Compound	Space group	System	Theory	Calculated band gap [eV]	observed
spinel hafnium(IV) nitride	-	-	PBE0	2.6	Hf3N4 (cubic Th3P4 type, I-43d): band gap 1.8 eV (nearly direct; spectroscopy combined with theory, soft X-ray spectroscopy)
4H-silicon carbide	-	-	GW (G₀W₀@PBE)	3.1	band gap 3.26 eV (4H polytype)
cadmoselite (cadmium selenide)	-	-	HSE06@PBE	1.5	band gap 1.74 eV (300 K)
Al2 La1 O6 Y1	R32	ε = -2.4% along [0001], all other strain components zero	DFT (PBE)	4.4	-